EuNiIn2 (Cmcm): theory against experiment

Volume. Calculations give 22.11 Å³/atom with DFT-r2SCAN and 22.57 Å³/atom with DFT-PBE. In the lab it is 22.41 Å³/atom (diffraction).